Computed values

| crystal | space group | system | experiment | functional | remark | energy of formation [eV/atom] |
|---|---|---|---|---|---|---|
| ZrS2 | - | sheet | - | r²SCAN+rVV10 | doubtful: it includes the strain energy of another functional's geometry | -1.79 |
| Ge2SnSiO8 | P1 | 1/1 SL | - | MS2 | doubtful: it includes the strain energy of another functional's geometry | -1.98 |
| CsMgBr3 | P63/mmc | - | - | PBE+D3(BJ) | doubtful: it includes the strain energy of another functional's geometry | -1.90 |
| HgTlPt2Mg2Si2 | P3m1 | 2/2 SL | - | PET-OMAD-S (machine-learned potential) | - | -0.38 |
| InCuAuAg | Pmm2 | 1/1 SL | - | GGA-PBE | - | 0.00 |
| WZrGe2Si2 | Amm2 | - | - | r2SCAN meta-GGA | - | -0.15 |
| PbSe | - | atomically thin sheet | - | rev-vdW-DF2 | - | -0.21 |
| V2Cs2I3Br3 | P-3m1 | 2/2 SL | - | r2SCAN meta-GGA | not the ground state | -1.57 |
| Ga2Sr | I4_1/amd | - | - | revPBE+D3(BJ) | doubtful: it includes the strain energy of another functional's geometry | -0.47 |
| AlSbO4 | P63mc | - | - | optB88-vdW | - | -1.67 |
| SnPdAgCu | P2_1 | 2/2 SL | - | PET-OMat-S (machine-learned potential) | - | -0.18 |
| BiLiTe2 | I4_1/amd | - | - | r2SCAN meta-GGA | - | -0.57 |
| Mo2Ti2CN3 | P3m1 | - | - | GGA-PBEsol | - | -0.90 |
| CoNiAs2 | P-3m1 | - | - | GGA-PBE | - | -0.26 |
| TaP2 | I4/mmm | - | - | GGA-PBE | - | -0.50 |
| InAlN2 | R-3m | - | - | GGA-PBE | - | -0.28 |
| SnSi2 | I41/amd | - | - | GGA-PBEsol | - | 0.14 |
| cubic TiLaO3 | - | - | - | GGA-PBE | doubtful: it includes the strain energy of another functional's geometry | -3.16 |
| A15 IrNb3 | - | - | - | DFT-LDA | - | -0.40 |
| FeCoPtNi | Pmmm | - | - | DFT-LDA | doubtful: it includes the strain energy of another functional's geometry | -0.05 |
| VS2 | - | sheet | - | DFT-LDA | doubtful: it includes the strain energy of another functional's geometry | -1.01 |
| Co2Rh2Ru2TiTa | Pmmm | 1/1 SL | - | GGA-PBE | - | -0.33 |
| Au6Rb2P2IBr | P3m1 | 1/1 SL | - | SevenNet-l3i5 (machine-learned potential) | - | -0.37 |
| SnNiCu2 | Cmcm | - | SnNiCu2 (alloy, Fm-3m): formation enthalpy -56.39 kJ/mol (298 K, tin solution drop calorimetry) | DFT-LDA | - | -0.01 |
| TiMo2RuCN | Imm2 | 1 + 1 superlattice | - | PET-OMAD-S (machine-learned potential) | - | -0.37 |
| Zr2TiHfN4 | Pmm2 | 1/1 SL | - | MACE-MPA-0 (machine-learned potential) | - | -1.70 |
| MgCaAsBr | Pmm2 | - | - | GGA-PBE | doubtful: it includes the strain energy of another functional's geometry | -1.06 |
| NbTa2C3 | P-62m | - | - | PET-OMat-S (machine-learned potential) | - | -0.20 |
| Ta2NbCrP4 | Pmm2 | 1 + 1 superlattice | - | r2SCAN meta-GGA | doubtful: it includes the strain energy of another functional's geometry | -0.81 |
| WMoS4 | P-6m2 | - | - | rVV10 | - | -0.93 |
| Al4P2AsSb | Cm | - | - | GGA-PBEsol | - | -0.37 |
| Mo2NbNi | Fm-3m | - | - | RPBE | doubtful: it includes the strain energy of another functional's geometry | 0.21 |